Computed values

| Formula | Symmetry | Case | experiment | Theory | Remark | Result |
|---|---|---|---|---|---|---|
| hexagonal graphite (C) | - | 2D slab, 2-layer slab | C (graphene, P63/mmc): work function = 4.5 eV (monolayer, UPS) | rev-vdW-DF2 | doubtful | electron work function 4.4 eV |
| PdSe2(110) surface | #205 | film thickness 9.0 Å | - | PBE | doubtful: it includes the strain energy of another functional's geometry | surface energy 0.5 J m-2 |
| CdHg3Se2Te2 | #35 | - | - | Stillinger-Weber (force field) | - | bulk modulus B 47 GPa |
| Ga2PAs | Cm | neutral P vacancy, under -0.75% of biaxial strain in the (11-20) plane ({110} on the underlying cubic axes), 36-atom cell, from the pure elements | - | PBEsol | - | energy of formation 3.2 eV |
| CoNiGeSi(001) surface | #11 | film thickness 11.7 Å | - | PBE | doubtful: it includes the strain energy of another functional's geometry | surface energy 1.6 J m-2 |
| RuIr(11-20) surface | #187 | film thickness 5.5 Å | - | PBE | - | density of states N(E) averaged over approximately EF ± 0.2 eV 1.653 states/eV per atom |
| Al6As5P(010) surface | #8 | film thickness 12.1 Å | - | HSE06@PBE | - | electron affinity (EA) 4.1 eV |
| Pb3Cd2SeTe4(11-20) surface | #166 | film thickness 8.8 Å | - | PBE | - | electron affinity (EA) 3.9 eV |
| BiSb3S3Te3 | #8 | - | - | HSE06@PBE | - | calculated energy band gap 0.3 eV |
| CuTlSe2 | I-42d | (110) surface, 4.1 Å film | - | PBEsol | - | nearest-neighbor distance averaged over all atoms 2.393 Å; film thickness (nucleus to nucleus) 2.445 Å; shortest interatomic contact 2.315 Å |
| Li4NF | I41/a | (001) surface, 9.8 Å film | - | PBEsol+D3 | - | electron affinity (EA) 0.8 eV |
| FeSi-type RuSi | P213 | (001) surface, 7.0 Å film | - | LAK | doubtful: it includes the strain energy of another functional's geometry | surface energy 2.0 J m-2 |
| Cr3Ge2 | P-6m2 | Si substituting for Ge (3-fold site), 1 in 12 | - | r²SCAN | - | cell parameter a 4.038 Å; unit-cell edge length c 4.819 Å; ⟨dNN⟩ (dopant site, 3-fold coordination) 2.292 Å; ΔV_atom/V_atom -0.494 % |
| CaPd2As2 | - | slab model of the (100) surface, approximately 9 Å thick, indexed in the ordered unit cell, with P on the outermost As sites | - | r²SCAN | - | electron work function 4.0 eV |
| K3AuGe4 | #59 | - | volume = 30.13 Å³/atom (diffraction) | PBEsol | - | cell volume per atom 30 Å³ per atom |
| BaCaAl7Ga | #3 | - | - | MACE-MPA-0 (machine-learned potential) | - | Hill shear modulus 22.34 GPa; Hill Young's modulus EH 58.56 GPa; highest zone-center phonon frequency of the computed cell 333.3 cm-1; formation energy referenced to the Cmmm phases of BaCaAl8 and BaCaGa8 7.080 meV per atom |
| CoCu2(110) surface | #12 | film thickness 9.4 Å | - | PBEsol | - | density of states N(E) averaged over approximately EF ± 0.2 eV 0.964 states/eV per atom; spin polarization near EF -65.59 %; maximum local spin moment 1.849 μ_B |
| Pb2ZrTiO6 | #99 | neutral oxygen vacancy (next to 1 Zr), 30 atoms per supercell | - | PBE | - | largest host-atom relaxation distance 0.600 Å |
| WS2 | #194 | neutral tungsten vacancy, 24-site supercell, μ_S at the S-rich limit | - | MS2 | doubtful: it includes the strain energy of another functional's geometry | energy of formation 4.0 eV |
| Cu3BiSe2O8Cl | #59 | neutral copper vacancy (site 1 of 2), 30-atom supercell, referenced to the pure elements | - | PBE+D3(BJ) | doubtful | energy of formation 1.9 eV |
| vacancy-ordered double perovskite Cs2SnI6(111) surface | - | film thickness 20.9 Å | - | PBE0@PBE | - | calculated minimum direct band gap 1.827 eV |
| In2PSb | #115 | neutral phosphorus antisite on the indium site (next to 4 P), 32 atoms per supercell | - | LDA | - | mean radial shift ⟨Δr⟩ of the defect's first neighbours (negative if inward) -0.204 Å; largest host-atom relaxation distance 0.212 Å |
| SnSi3Ge4 | #115 | neutral germanium antisite on the tin site, 32-atom supercell, referenced to the pure elements | - | PBE | - | energy of formation -0.2 eV |
| ScS | - | slab model of the (110) surface, approximately 11 Å thick | - | r²SCAN | - | calculated energy band gap 0.0 eV |